According to PBEsol, Cs2RbIrO6 (Fm-3m) has a Poisson's ratio (Voigt–Reuss–Hill average) of 0.328, a longitudinal sound velocity v_l (polycrystalline) of 3.219 km/s, an aggregate shear-wave velocity V_S of 1.628 km/s and a Debye temperature from elastic constants of 203.8 K.

At the HSE06 level, Ti3PtN (Pm-3m) shows a Poisson's ratio (Voigt–Reuss–Hill average) of 0.258, a longitudinal sound velocity v_l (polycrystalline) of 6.789 km/s, an aggregate shear-wave velocity V_S of 3.876 km/s and a Debye temperature from elastic constants of 539.6 K.

According to PBEsol, Nb3Ni (Pm-3n) has a Poisson's ratio (Voigt–Reuss–Hill average) of 0.312, a longitudinal sound velocity v_l (polycrystalline) of 5.947 km/s, an aggregate shear-wave velocity V_S of 3.106 km/s and a Debye temperature from elastic constants of 411.5 K.

According to PBEsol, Mg3PCl3 (Pm-3m) has a Poisson's ratio (Voigt–Reuss–Hill average) of 0.228, a longitudinal sound velocity v_l (polycrystalline) of 6.516 km/s, an aggregate shear-wave velocity V_S of 3.869 km/s and a Debye temperature from elastic constants of 470.0 K.

According to HSE06, ZrCuIn (F-43m) has a Poisson's ratio (Voigt–Reuss–Hill average) of 0.260, a longitudinal sound velocity v_l (polycrystalline) of 4.997 km/s, an aggregate shear-wave velocity V_S of 2.845 km/s and a Debye temperature from elastic constants of 347.3 K.

According to HSE06, LaAu4Pd (F-43m) has a Poisson's ratio (Voigt–Reuss–Hill average) of 0.356, a longitudinal sound velocity v_l (polycrystalline) of 3.459 km/s, an aggregate shear-wave velocity V_S of 1.635 km/s and a Debye temperature from elastic constants of 201.7 K.

At the r2SCAN level, ZrV3C4 (Pm-3m) shows a Poisson's ratio (Voigt–Reuss–Hill average) of 0.215, a longitudinal sound velocity v_l (polycrystalline) of 9.438 km/s, an aggregate shear-wave velocity V_S of 5.686 km/s and a Debye temperature from elastic constants of 867.9 K.

At the WC level, In4LaY (F-43m) shows a Poisson's ratio (Voigt–Reuss–Hill average) of 0.283, a longitudinal sound velocity v_l (polycrystalline) of 3.844 km/s, an aggregate shear-wave velocity V_S of 2.116 km/s and a Debye temperature from elastic constants of 238.2 K.

At the PBEsol level, C15 NbCr2 (Fd-3m) shows a Poisson's ratio (Voigt–Reuss–Hill average) of 0.381, a longitudinal sound velocity v_l (polycrystalline) of 6.417 km/s, an aggregate shear-wave velocity V_S of 2.812 km/s and a Debye temperature from elastic constants of 397.2 K. In experiments on it, the Poisson's ratio is 0.34 (experiment quoted from Chu et al. 1995) and the Debye temperature is 453.9 K (from elastic constants, from measured elastic moduli).

At the HSE06 level, Y3InN (Pm-3m) shows a Poisson's ratio (Voigt–Reuss–Hill average) of 0.192, a longitudinal sound velocity v_l (polycrystalline) of 5.627 km/s, an aggregate shear-wave velocity V_S of 3.475 km/s and a Debye temperature from elastic constants of 406.4 K.

At the PBEsol level, MgTe (Fm-3m) shows a Poisson's ratio (Voigt–Reuss–Hill average) of 0.227, a longitudinal sound velocity v_l (polycrystalline) of 4.401 km/s, an aggregate shear-wave velocity V_S of 2.617 km/s and a Debye temperature from elastic constants of 292.1 K.

According to HSE06, HfTi3CN3 (Pm-3m) has a Poisson's ratio (Voigt–Reuss–Hill average) of 0.225, a longitudinal sound velocity v_l (polycrystalline) of 8.505 km/s, an aggregate shear-wave velocity V_S of 5.068 km/s and a Debye temperature from elastic constants of 772.4 K.